monoclinic Mg₂GeSiO₆ (space group Cc, No. 9) (+2.4% [001] uniaxial strain) was studied in rigid-ion Morse (force field) (remark: doubtful: this method may have relaxed the cell to another structure than the given one), where its volume equals 11.8 Å³ per atom.
monoclinic Cs₂Ag₃I₂Br₃ (space group C2/m, No. 12) was studied in SevenNet-0 (machine-learned potential) (remark: without LO-TO splitting), where its highest zone-center phonon equals 129 cm⁻¹.
Zr3TiAs4 (space group P3m1) was studied in PET-OMAD-S (machine-learned potential), where its lowest optical phonon at the zone centre (negative if imaginary) equals 96.92 cm⁻¹.
orthorhombic YSeCl (space group Pmmn, No. 59) was studied in HSE06+D3 (remark: doubtful), where its hole mass (harmonic mean over directions) equals 0.688 m_e.
Within SevenNet-l3i5 (machine-learned potential), LaNi2Ga (space group P63/mmc) is found to have a volume of 18.3 Å³ per atom.
tetragonal Cs₂RbNbOF₅ (space group I4mm, No. 107) (+2% equibiaxial strain in (100), other strain components zero) was studied in LDA, where its density of states within about 0.2 eV of the Fermi level equals 0.542 states/eV per atom, its energy relative to the unstrained cell equals 4.712 meV/atom and its mean in-plane stress, positive in tension equals 1.792 GPa.
tetragonal WAu₄ intermetallic (space group I4/mmm, No. 139) was studied in r2SCAN, where its formation energy equals 0.20 eV per atom.
Within HSE06, orthorhombic PtPdNi₃ intermetallic (space group Imm2, No. 44) is found to have a calculated band gap of 0.00 eV.
Within r2SCAN+rVV10, monoclinic vanadium chromium telluride (V₂CrTe₆) (space group C2/m, No. 12) is found to have a magnetic moment of 0.57 μB per atom.
Within MACE-MPA-0 (machine-learned potential), Ni3Ag6In2 (space group C2/m) is found to have a lowest optical phonon at the zone centre (negative if imaginary) of 43.03 cm⁻¹.
Within r2SCAN, Cs2AgAuSe2 (space group P-6m2) is found to have an elastic constant C44 of 13.75 GPa, a Poisson's ratio (Hill average) of 0.303, a longitudinal speed of sound in a polycrystal of 2.897 km/s, a transverse speed of sound in a polycrystal of 1.541 km/s and an elastic Debye temperature of 160.9 K.
Within PBEsol, BeCu2PbSe4 (space group C2) is found to have a density of states within about 0.4 eV of the Fermi level of 0.388 states/eV per atom and an energy relative to the I-42m order of 5.600 meV/atom.
monoclinic Cu₈AgAu intermetallic (space group P2/m, No. 10) was studied in EAM (force field) (remark: without LO-TO splitting), where its highest zone-center phonon equals 250 cm⁻¹.
hexagonal CaCdSn intermetallic (space group P6₃/mmc, No. 194) was studied in r2SCAN, where its lowest optical phonon at the zone centre (negative if imaginary) equals -81.08 cm⁻¹.
tetragonal cesium indium chloride (Cs₂InCl₅) (space group P4/mmm, No. 123) was studied in PBEsol (remark: doubtful), where its hole mass (harmonic mean over directions) equals 1.583 m_e.
Mo12Co3Ir (space group Fm-3) was studied in PBEsol, where its density of states within about 0.4 eV of the Fermi level equals 1.109 states/eV per atom, its spin polarisation near the Fermi level equals -13.68 % and its largest spin moment on one atom equals 0.969 μB.
Within HSE06+D3(BJ), monoclinic zirconium tantalum tin sulfide (ZrTaSnS₆) (space group Cm, No. 8) is found to have a calculated band gap of 0.00 eV.
Within r2SCAN, tetragonal MgPd₄Ag₄ intermetallic (space group I4/mmm, No. 139) is found to have a volume of 16.1 Å³ per atom.
Mn2CrSnS6 (space group R3) was studied in GAM, where its magnetic moment equals 1.20 μB per atom.
tetragonal TaW₂Mo₅ intermetallic (space group P4/mmm, No. 123) was studied in PBEsol+DMFT, where its largest lasting moment of a d shell in the paramagnet equals 0.072 μB, its largest instantaneous moment of a d shell equals 1.754 μB and its mass enhancement of the quasiparticles equals 1.071.
Within HSE03+SOC, Au5Zn3 (space group P4/mmm) is found to have a calculated band gap of 0.00 eV.
orthorhombic scandium indium aluminum nitride (ScIn₃AlN₅) (space group Imm2, No. 44) (+3% (001) biaxial strain) was studied in DSH, where its calculated band gap equals 1.79 eV.
Within PET-MAD-S 1.6 (machine-learned potential), trigonal Pt₃Ga₂ intermetallic (space group P3̄m1, No. 164) (remark: doubtful: this method may have relaxed the cell to another structure than the given one) is found to have an elastic constant C11 of 199.6 GPa, an elastic constant C12 of 140.6 GPa, an elastic constant C13 of 116.0 GPa, an elastic constant C33 of 245.9 GPa and an elastic constant C44 of -13.79 GPa.
tetragonal calcium platinum zinc germanide (CaPt₂ZnGe) (space group P4/nmm, No. 129) was studied in AM05, where its density of states within about 0.2 eV of the Fermi level equals 0.488 states/eV per atom.
trigonal Pb₃Sn₃S₄Se₂ (space group P3m1, No. 156) was studied in HSE06 (remark: doubtful: the cells may differ in a second way, such as a distortion that only some of them made, so their differences needn't come from the stated change), where its volume equals 26.7 Å³ per atom.
Within r2SCAN, tetragonal Fe₃Pt₂Co₃ intermetallic (space group P4̄m2, No. 115) is found to have a magnetic moment of 1.91 μB per atom.
Within PBEsol, monoclinic molybdenum vanadium platinum sulfide (MoVPt₂S₈) (space group P2, No. 3) (lattice fixed to that of MoVPt₂Se₈) is found to have a magnetic moment of 0.08 μB per atom.
In experiments on ZrSiO4 (reidite, scheelite type, I41/a) at ambient pressure, the density is 5.16 g/cm³. In experiments on ZrSiO4 (scheelite-type, I41/a), a = 4.73, c = 10.48 Å (high-pressure phase). Within HSE06, reidite (ZrSiO4) (space group I41/a) (at 16 GPa) is found to have a lattice constant a of 4.657 Å, a lattice constant c of 10.23 Å, a density of 5.489 g/cm³, a mean distance to the nearest neighbour of 1.710 Å, a shortest distance from Si to its first shell of neighbours of 1.629 Å and a longest distance from Si to its first shell of neighbours of 1.629 Å.
Measurements on Sr2IrO4 (tetragonal layered perovskite, I41/acd) find an ordered moment of 0.36 μB (single crystal, for Ir, single-crystal neutron scattering). Within PBEsol, tetragonal distrontium iridium tetroxide (space group I4/mmm, No. 139) is found to have a density of states within about 0.2 eV of the Fermi level of 0.507 states/eV per atom and a largest spin moment on one atom of 0.000 μB.
InGa3PAs3 (space group Pmm2) was studied in PET-MAD-S 1.6 (machine-learned potential), where its formation energy equals -0.42 eV per atom.
orthorhombic Bi₅As₄Se (space group Immm, No. 71) was studied in r2SCAN, where its volume equals 27.3 Å³ per atom.
Within MS1, rhombohedral Mg₂ScPd₉ intermetallic (space group R3̄m, No. 166) (lattice fixed to that of Mg₂ScNi₉) is found to have a density of states within about 0.4 eV of the Fermi level of 0.472 states/eV per atom.